Computed values

At the DFT-PBEsol level, SnGe2C3Si2 in P1, No. 1 (-1.2% (001) biaxial strain) shows a theoretical energy gap of 0.00 eV.
At the DFT (r2SCAN) level, ScTaCoSi2 in C2/m (+1% biaxial strain in the (010) plane) shows a cell parameter a of 9.596 angstrom, a unit-cell edge length b of 3.842 angstrom, a cell length c of 9.196 angstrom, a mass density of 7.623 g/cc, an average distance from each atom to its closest neighbor of 2.409 angstrom and a shortest center-to-vertex distance in the Sc coordination polyhedron of 2.635 angstrom.
At the MEAM (force field) level, VCo3 in P63/mmc (-2% biaxial strain in the (10-10) plane) shows a cell volume per atom of 11.0 A^3/atom. In the lab, unstrained VCo3 (P6/mmm) shows a volume of 11.21 Å³/atom (diffraction).
At the PBEsol+DMFT level, C6H8Br2N2Ni in P2/c shows a highest long-lived on-site d-electron moment in the paramagnetic (PM) phase of 1.462 μB and a largest instantaneous d-shell moment m_inst of 1.565 μB.
At the DFT (r2SCAN) level, Pt6Rh2CoSc3 in C2/m, No. 12 shows a cell volume per atom of 15.3 A^3/atom.
According to M06-SX, Al4CuPt3 in Pmmm, No. 47 has a density of electronic states g(E) within roughly 0.2 eV on either side of the Fermi level of 0.184 states/eV per atom.
According to DFT (r2SCAN), Ni2UB2C in I4/mmm, No. 139 ([110] axis strained uniaxially by +0.75%) has a net magnetic moment μ of 0.02 μB/atom.
According to DFT-PBEsol, Ta3Ca4NaO12 in Im-3m, No. 229 (remark: doubtful) has a directional harmonic mean hole mass ⟨1/m_h*⟩⁻¹ of 2.788 m₀.